Computed values

With HSE06@PBE, we obtain for orthorhombic ordered K₀.₅Na₀.₅TaO₃ (space group Amm2, #38) (2.5 GPa) a calculated E_gap of 4.0 eV.

Calculations on monoclinic ordered MoPtSe₂.₅Te₁.₅ (space group Pm, #6) (constrained to the Hf₂Pt₂Se₅Te₃ lattice) with HSE06 yield a calculated E_gap of 0.0 eV.

With r²SCAN+D3(BJ), we obtain for triclinic C₁₆H₁₁N₃ (space group P1̄, #2) (2 GPa) a calculated E_gap of 1.7 eV.

Calculations on rhombohedral ordered Zn₀.₅Cd₀.₅Te (space group R3m, #160) with r2SCAN yield a calculated E_gap of 1.2 eV.

With HSE06, we obtain for hexagonal KS₂Y (space group P6₃/mmc, #194) a calculated E_gap of 3.4 eV. When KS2Y (R-3m) is measured, the band gap is 4.01 eV (doped, band edge in photoluminescence excitation).

Calculations on monoclinic Be₃Ge₄MgP₈ (space group C2, #5) (-2.25% (001) biaxial strain, out-of-plane dimension fixed) with HSE06 yield a calculated E_gap of 1.6 eV.

Calculations on monoclinic ordered LaTa₀.₅Nb₀.₅O₄ (space group C2, #5) ((100) biaxial strain, ε = +0.8%) with GW (G₀W₀@HSE06) yield a calculated E_gap of 6.0 eV.

With HISS+SOC, we obtain for rhombohedral ordered TaSe₀.₇₅S₁.₂₅ (space group R3m, #160) a calculated E_gap of 0.0 eV.

Calculations on AgAuIn2Te4 (space group I-42m) with MS2 yield a calculated E_gap of 0.0 eV.

Calculations on tetragonal Al₅Co₄Cu (space group P4/mmm, #123) with HSE06 yield a calculated E_gap of 0.0 eV.

With HSE06, we obtain for orthorhombic CNNbZr (space group Pmma, #51) ((001) biaxial strain, ε = -0.5%) a calculated E_gap of 0.0 eV.

With HSE06+D3, we obtain for trigonal antimony telluride (space group P3̄m1, #164) a calculated E_gap of 0.6 eV. When Sb2Te3 (tetradymite, R-3m) is measured, the band gap is 0.3 eV (298 K).

With PBEsol, we obtain for rhombohedral IrO₆Sc₃ (space group R3̄, #148) a calculated E_gap of 2.0 eV.

With HISS+SOC, we obtain for NbSnPtS6 (space group R3) a calculated E_gap of 0.0 eV.

Calculations on monoclinic ordered PbHg₀.₅Zn₀.₅Se₂ (space group Pm, #6) with PBEsol yield a calculated E_gap of 0.7 eV.

Calculations on triclinic Cu₂GeS₃TeZn (space group P1, #1) with HSE06 yield a calculated E_gap of 1.0 eV.

With HSE06, we obtain for orthorhombic ordered CdS₀.₅Se₀.₅ (space group Pmmn, #59) a calculated E_gap of 0.6 eV.

With r²SCAN0, we obtain for tetragonal calcium titanate (+2.25% shear deformation between [100] and [001]) a calculated E_gap of 4.9 eV. Experimentally, unstrained CaTiO3 (perovskite) has a band gap of 3.5 eV (approximate value).

With OFR2, we obtain for monoclinic Au₂Ni₂W (space group C2/m, #12) (constrained to the WPt₂Ni₂ lattice) a calculated E_gap of 0.0 eV.

Calculations on hexagonal niobium monoselenide (space group P6₃/mmc, #194) (constrained to the NbS lattice) with WC yield a calculated E_gap of 0.0 eV.

Calculations on trigonal ordered MoReS₁.₅Te₂.₅ (space group P3m1, #156) with vdW-DF-cx yield a calculated E_gap of 0.0 eV.

With vdW-DF-cx, we obtain for In2O3 (space group Cmc21) (-1.5% biaxial strain in the (001) plane) a calculated E_gap of 1.3 eV. Measurements on unstrained In2O3 (bixbyite, Ia-3) find a band gap of 2.9 eV.

With r2SCAN, we obtain for tetragonal Al₂CoHf₂Ir₂Ni (space group P4̄m2, #115) (uniaxial [100] strain of -2%) a calculated E_gap of 0.0 eV.

Calculations on cubic AgRh₇ (space group Fm3̄m, #225) ((001) biaxial strain, ε = +2.4%) with r2SCAN yield a calculated E_gap of 0.0 eV.

Calculations on orthorhombic ordered Sn₀.₂₅Ge₀.₆₂₅Si₀.₁₂₅ (space group Pmm2, #25) with r²SCAN+rVV10 yield a calculated E_gap of 0.0 eV.

Calculations on alpha-selenium dioxide (+4.5% shear deformation between [110] and [001]) with rev-vdW-DF2 yield a calculated E_gap of 3.3 eV.

Calculations on CrS2 (space group Fd-3m) with rev-vdW-DF2 yield a calculated E_gap of 0.0 eV.

With r2SCAN, we obtain for orthorhombic Al₂CoPd₆ (space group Fmmm, #69) (+2% (001) biaxial strain, out-of-plane dimension fixed) a calculated E_gap of 0.0 eV.

Calculations on triclinic C₇H₇BrN₂S (space group P1̄, #2) (1 GPa) with rVV10 yield a calculated E_gap of 3.0 eV.

With HSEsol, we obtain for tetragonal Ir₃La₂PdSi₄ (space group P4̄m2, #115) a calculated E_gap of 0.0 eV.

Calculations on HfNiGe2 (space group Pmn21) with PBEsol yield a calculated E_gap of 0.0 eV.

Calculations on hexagonal Ag₂BaGe₃ (space group P6/mmm, #191) with r2SCAN yield a calculated E_gap of 0.0 eV.